Task: estimate the HSE06 result for Ca3Pd7Ag2 (C2/m, monoclinic).
Answer: average DOS within approximately ±0.4 eV of the Fermi level 0.282 states/eV per atom

Q: What does LDA give for the point defect Cu(Mn) (next to 3 Br and 3 Cl) in Mn2Cl2BrI (Cm, monoclinic) (1 in every 8 substituted) (remark: doubtful: the moment doesn't fit the electron count, so bands are partly filled on this k-mesh)?
A: The net spin magnetisation per cell is 5.078 μ_B and the largest local spin magnetic moment μ_spin is 4.309 μ_B.

Q: What does LDA give for BaIr2BAs (100) (I4mm, tetragonal) (11.9 Å thick film)?
A: The average DOS within approximately ±0.2 eV of the Fermi level is 0.376 states/eV per atom.

Experimentally, UTi2O6 (C2/m) has a formation enthalpy of -2978 kJ/mol, or -3.429 eV per atom (for the composition U₀.₉₇Ti₂.₀₃O₆, at 298 K, by oxide melt solution calorimetry).
Task: estimate the r²SCAN result for UTi2O6 (C2/m) (remark: doubtful: it includes the strain energy of another functional's geometry).
Answer: enthalpy of formation -3.50 eV/atom